Calculated properties

* Ta2O5 (Cm), +4.5% uniaxial strain along [001], other dimensions held: GGA-PBE hole mass (harmonic mean over directions) 2.450 m_e, energy relative to the unstrained cell 23.31 meV/atom, uniaxial stress, positive in tension 11.79 GPa
* zirconium silicon telluride (P4/nmm, #129): GGA-PBE elastic constant C33 20.26 GPa, elastic constant C44 23.20 GPa, Poisson's ratio (Hill average) 0.154, longitudinal speed of sound in a polycrystal 3.737 km/s, transverse speed of sound in a polycrystal 2.390 km/s, elastic Debye temperature 275.5 K
* WMo2 (Fmmm, #69): GGA-PBEsol longest distance from W to its first shell of neighbours 2.724 Å
* MnZnTiO4 (Imma, #74): PW91 net magnetic moment 0.70 μB per atom
* In4Ga3AlN8 (Pm), -2% biaxial strain in the (001) plane: PET-OMAD-S (machine-learned potential) volume 12.9 Å³ per atom
* NbZrSi2O8 (I-4m2, #119): MACE-MPA-0 (machine-learned potential) shear modulus (Hill average) 86.41 GPa, Young's modulus (Hill average) 226.2 GPa, elastic constant C11 335.8 GPa, elastic constant C12 73.57 GPa, elastic constant C13 139.1 GPa, elastic constant C33 436.1 GPa
* SnSi4Ge5 (Cm, #8): SevenNet-l3i5 (machine-learned potential) volume 23.2 Å³ per atom
* NaBaIn2GaP4 (P-42m), -1.5% uniaxial strain along [001]: GGA-PBE lattice constant a 6.535 Å, lattice constant c 5.998 Å, density 3.783 g/cm³, mean distance to the nearest neighbour 2.639 Å, shortest distance from Na to its first shell of neighbours 2.568 Å, longest distance from Na to its first shell of neighbours 2.568 Å
* Ge3Si3N8 (Cc, #9): GGA-PBE mean electron effective mass 0.38 electron masses
* Gd3CSb (Pm-3m, #221), [110]–[001] shear strain: +4.5%: PET-OMat-S (machine-learned potential) energy relative to the unstrained cell 5.984 meV/atom, shear stress 1.759 GPa
* MgAg2 (Immm, #71), [001] axis strained uniaxially by -0.75%: PET-MAD-S 1.6 (machine-learned potential) (remark: without LO-TO splitting) highest zone-center phonon frequency 216 cm⁻¹
* zinc-blende GaN (F-43m), +2.4% biaxial strain in the (001) plane: GGA-PBEsol energy relative to the unstrained cell 9.858 meV/atom, mean in-plane stress, positive in tension 5.714 GPa
* pyrite-type CdS2, [111] axis strained uniaxially by +2%: optB88-vdW energy relative to the unstrained cell 1.766 meV/atom, uniaxial stress, positive in tension 1.315 GPa
* NaAgClBr (R3m): PBE+D3 mean electron effective mass 0.30 electron masses
* indium nitride, [1-100] axis strained uniaxially by +1.5%: GFN1-xTB (tight binding) (remark: without LO-TO splitting) highest zone-center phonon frequency 429 cm⁻¹ [measured: InN (F-43m): highest zone-centre phonon = 457 cm⁻¹ (film, Raman scattering)]
* gamma''-iron mononitride, (001)-plane biaxial strain: +2.4%, cell clamped out of plane: r²SCAN density of states within about 0.2 eV of the Fermi level 0.575 states/eV per atom, mean Fermi velocity 3.918 10⁵ m/s, energy relative to the unstrained cell 20.07 meV/atom, mean in-plane stress, positive in tension 13.80 GPa
* SnSTe (P3m1, #156), external pressure of 2 GPa: PBE+D3(BJ) change in volume -4.633 %
* BaScIr6Si4 (P6/mmm, #191): PET-OMAD-S (machine-learned potential) volume 16.3 Å³ per atom
* BAlAsSb (P3m1, #156): PET-MAD-S 1.6 (machine-learned potential) bulk modulus 78 GPa
* Rb2Li2TeSe3 (P3m1, #156), external pressure of 0.5 GPa: PET-OMat-S (machine-learned potential) volume 31.8 Å³ per atom
* CuGaAsCl (I212121, #24): rSCAN hole mass (harmonic mean over directions) 0.869 m_e
* Zn2TiSnO6 (R3, #146), [0001] axis strained uniaxially by +0.5%: rigid-ion Morse (force field) volume 10.6 Å³ per atom
* ReCrO4 (Immm): MACE-MPA-0 (machine-learned potential) volume 10.8 Å³ per atom [measured: ReCrO4 (C2/m): volume = 10.23 Å³/atom (diffraction)]
* Ta3NbC4 (Cmmm, #65): r²SCAN (remark: doubtful: it includes the strain energy of another functional's geometry) energy relative to the I4/mmm order -0.863 meV/atom
* rhombohedral neodymium oxyfluoride: GGA-PBEsol volume 14.3 Å³ per atom [measured: volume = 14.74 Å³/atom (diffraction)]
* ScAlO3 (Cm): GGA-PBEsol hole mass (harmonic mean over directions) 3.247 m_e
* Ga3NPAs (P3m1, #156): PET-MAD-S 1.6 (machine-learned potential) bulk modulus 92 GPa
* tin monoxide (Fm-3m, #225): PBEsol+U volume 16.2 Å³ per atom [measured: SnO (P4/nmm): volume = 17.46 Å³/atom (diffraction)]
* Ge2Si3 (R-3m, #166): r²SCAN lattice constant a 3.910 Å, lattice constant c 47.89 Å, density 3.607 g/cm³, mean distance to the nearest neighbour 2.385 Å
* Co2AgP2O8 (P21/c, #14): PBE+U formation energy -2.00 eV per atom
* Hf2CrN3 (C2/c, #15): GGA-PBEsol volume 10.6 Å³ per atom
* VPtS2Se2 (C2/m, #12): rVV10 formation energy -0.52 eV per atom